DFT results

r²SCAN run on Dy5InAl2 [I4/mcm] finished: volume = 27.4 Å³ per atom
HSE run on cubic GaN finished: volume = 11.4 Å³ per atom [measured: GaN (P63mc): volume = 11.52 Å³/atom (diffraction)]
HSE run on C36 Ga11 N12 Sb1 Si36 [Cm, no. 8] finished: calculated band gap = 1.33 eV
HSE06, as a correction to r²SCAN+rVV10 run on BaSr2Y2Cu2PtO10 [Cm], (11-1) surface finished: ionisation energy by HSE06 = 5.14 eV, electron affinity by HSE06 = 1.62 eV
r²SCAN+rVV10 run on TmCuS2 [Pnma] finished: bulk modulus = 84 GPa
an optimally tuned hybrid (PBE-based) run on Ag1 In1 Mg2 Se4 [Pmn2_1, no. 31] finished: tuned share of exact exchange at short range = 35.3 %, spread of the Wannier function that it's tuned on = 2.45 Å²
r²SCAN run on Cr12 Rh17 [I-43m, no. 217] finished: density = 10.10 g/cm³, energy above competing phases = 142 meV/atom, cohesive energy = 4.64 eV/atom, states at Fermi level = 1.00 per eV per atom
the study of a defect (r²SCAN, against HSE06's band edges) run on ordered Hg0.25Zn0.75S [Pmn2_1, no. 31], Li_Zn finished: defect's formation energy in mid-gap, under the growth that favours it = 0.07 eV